Computed values

1. trigonal BaSr3Ni4 in P3m1, #156: r2SCAN atomic volume 29.6 Å³/atom
2. orthorhombic Cu2CoGe in Pmmn, #59: r2SCAN atomic volume 12.0 Å³/atom
3. monoclinic GaZr4Sn3Te2Se2 in Pm, #6: r2SCAN atomic volume 22.9 Å³/atom
4. trigonal WBSe3 in P-3m1, #164: rev-vdW-DF2 atomic volume 19.1 Å³/atom
5. hexagonal MoTe2 in P6_3/mmc, #194: HSE06+D3 atomic volume 22.9 Å³/atom; vs expt.: volume 24.96 Å³/atom (diffraction)
6. cubic Cd2P5 in F-43m, #216: r2SCAN atomic volume 22.1 Å³/atom
7. rocksaline MgMoN2: r2SCAN atomic volume 9.6 Å³/atom; vs expt.: volume 9.68 Å³/atom (298 K, diffraction)
8. orthorhombic CdAl2As2Te in Cmc2_1, #36: r2SCAN atomic volume 26.4 Å³/atom
9. famatinite-type In3GaAs4: r2SCAN atomic volume 26.9 Å³/atom
10. tetragonal LiCo2Ni2 in I4/mmm, #139: r2SCAN atomic volume 11.1 Å³/atom
11. tetragonal Ti2Fe4GeSi in P4/mmm, #123: PBEsol atomic volume 11.4 Å³/atom
12. rhombohedral Li6Ca2PbO6 in R-3, #148: r2SCAN atomic volume 11.1 Å³/atom
13. monoclinic FeBeAl in C2, #5: r2SCAN atomic volume 11.2 Å³/atom
14. LiZnAsS4 in I-4: r2SCAN atomic volume 22.3 Å³/atom
15. w-BN: HSEsol atomic volume 5.8 Å³/atom; vs expt.: BN (F-43m): volume 5.91 Å³/atom (diffraction)
16. tetragonal LaAg35 in P4/mmm, #123: r2SCAN atomic volume 17.8 Å³/atom